Computed values

PET-OMat-S (machine-learned potential) gives GeSe2 (Fdd2) a volume of 34.1 Å³ per atom.
PBEsol predicts that the (0 1 0) orthorhombic HfTiNbN₃ surface (Imm2) (t_film = 6.5 Å) has a mean distance to the nearest neighbour of 2.103 Å, a distance between the film's outermost nuclei of 4.580 Å and a shortest distance between two atoms of 2.002 Å.
SevenNet-0 (machine-learned potential) predicts that orthorhombic Cs₃KP₂O₆F₂ (Pmn2₁) has a shear modulus (Hill average) of 9.58 GPa, a Young's modulus (Hill average) of 24.99 GPa, a highest zone-centre vibration of the computed cell of 1116 cm⁻¹, an energy of mixing from K2PO3F and Cs2PO3F in the Pnma structure of 5.041 meV/atom, a Poisson's ratio (Hill average) of 0.304 and a longitudinal speed of sound in a polycrystal of 3.067 km/s.
revTPSS predicts that hexagonal ZrNb₃B₈ (P6/mmm) has a density of states within about 0.4 eV of the Fermi level of 0.301 states/eV per atom.
PBE predicts that TlSbPBr (R3m) has a volume of 30.5 Å³ per atom.
HSE06@PBE gives a two-dimensional crystal of trigonal HfSSe (P3m1) (5-layer) (remark: doubtful) an ionization potential of 6.02 eV.
RPBE gives neutral Ru_Cu in tetragonal BaCuRuAs₂ (I4̄m2) (supercell size: 25 atoms) a density of states within about 0.4 eV of the Fermi level of 0.697 states/eV per atom.
r2SCAN+D3(BJ) predicts that the (1 1 0) chalcopyrite CuGaSe₂ surface (t_film = 5.9 Å) has an ionization potential of 5.49 eV.
PBE gives rhombohedral CdZnS₂ (R3m) a lattice constant a of 4.009 Å, a lattice constant c of 19.86 Å, a density of 4.359 g/cm³, a mean distance to the nearest neighbour of 2.409 Å and a shortest distance between two atoms of 2.345 Å.
PBEsol gives the (0001) 4H-Ag surface (P6₃/mmc) (t_film = 4.8 Å) (remark: doubtful) a density of states within about 0.2 eV of the Fermi level of 0.297 states/eV per atom.
MACE-MPA-0 (machine-learned potential) predicts that orthorhombic Ag₂CuSn (Pmm2) has a bulk modulus of 74 GPa.
HSE06 predicts that neutral Te_Pb in rhombohedral PbSnTe₂ (R3̄m) (supercell size: 28 atoms) (remark: doubtful) has a net spin moment of the cell of 0.000 μB.
WC predicts that Zn substituting for Li in LiBiCl6 (R-3) (1 in 4) (remark: doubtful: it includes the strain energy of another functional's geometry) has a substitution energy of 0.51 eV.
PBE+D3(BJ) predicts that the (110) surface of 3C-SiC (F-43m) (7.7 Å film, hydrogen-capped) has an ionization potential of 5.12 eV.
PBE0 predicts that C substituting for N in BaSrNBr (R3m) (1 in 7) (remark: doubtful) has a theoretical widest gap near the Fermi level of 2.255 eV.
PBEsol+D3 gives cubic Cs₃KNa₄Se₄ (P4̄3m) a volume of 36.5 Å³ per atom.
PBEsol gives hexagonal Sc₂In (P6₃/mmc) a density of states within about 0.2 eV of the Fermi level of 1.375 states/eV per atom.
r2SCAN+D4 predicts that the (110) surface of BaMg2N2 (P2/m) (5.4 Å film) (remark: doubtful: it includes the strain energy of another functional's geometry) has a surface energy of 0.07 J/m².
HSE06@PBE gives a two-dimensional crystal of Janus SnSSe (number of layers: 1) a theoretical smallest direct gap of 2.110 eV.
PBEsol gives neutral Va_Se (3-fold site) in cubic Mo₄GaSe₈ (F4̄3m) (26-atom host supercell, chemical potentials taken from the elemental phases) a defect formation energy of 3.60 eV.
LDA predicts that HfWN2 (P-6m2) has an energy of formation of -1.31 eV per atom.
PBEsol predicts that Mn_V in rhombohedral CrVO₃ (R3c) (1 of 8 replaced) has a density of states within about 0.4 eV of the Fermi level of 0.402 states/eV per atom, a spin polarisation near the Fermi level of -91.30 %, a net spin moment of the cell of 6 μB and a largest spin moment on one atom of 3.015 μB.
HSE06@PBE predicts that a sheet of WMoTe4 (Pmma) (3 layers) has an electron affinity of 3.50 eV.
PBEsol gives the (1 0 0) tetragonal In₄AlP₄Sb surface (I4̄) (t_film = 18.7 Å) an electron affinity of 3.64 eV.
PBEsol gives the (101) surface of RhPb2 (I4/mcm) (6.7 Å film) a density of states within about 0.2 eV of the Fermi level of 0.597 states/eV per atom.
PBE gives the (112̄0) R8 Ge surface (R3̄) (16.0 Å slab, dangling bonds saturated with H) (remark: doubtful) a work function of 4.14 eV.
PBE predicts that S_Cl in monoclinic Na₂HCl (C2/m) (+0.5% biaxial strain in the (101̄0) plane (cubic {211}), 1 in 9 substituted) has a net spin moment of the cell of 0.999 μB and a largest spin moment on one atom of 0.462 μB.
r²SCAN gives neutral Si_Ge (site 7 of 9) in monoclinic Ge₉Si₅ (Cm) (supercell size: 42 atoms) a theoretical widest gap near the Fermi level of 0.654 eV and a theoretical gap between filled and empty levels of 0.654 eV.
RPBE predicts that Fe2CoCu (Pmmm) has a density of states within about 0.2 eV of the Fermi level of 0.862 states/eV per atom, a mean Fermi velocity of 2.998 10⁵ m/s, a spin polarisation near the Fermi level of -24.83 % and a largest spin moment on one atom of 2.333 μB.
PBE predicts that rhombohedral CoFe (R3̄m) has a volume of 11.3 Å³ per atom. In experiments on CoFe (Pm-3m), the volume is 11.66 Å³/atom (diffraction).
LDA gives θ-Al2O3 (C2/m) (remark: doubtful: it includes the strain energy of another functional's geometry) an energy of formation of -3.44 eV per atom. As measured, Al2O3 (corundum, R-3c) has a formation enthalpy of -1675.7 kJ/mol (single crystal, 298.15 K, combustion calorimetry).
PBEsol gives the (1 1 0) tetragonal Pb₄SSe₃ surface (P4/mmm) (t_film = 15.1 Å) an ionization potential of 4.43 eV.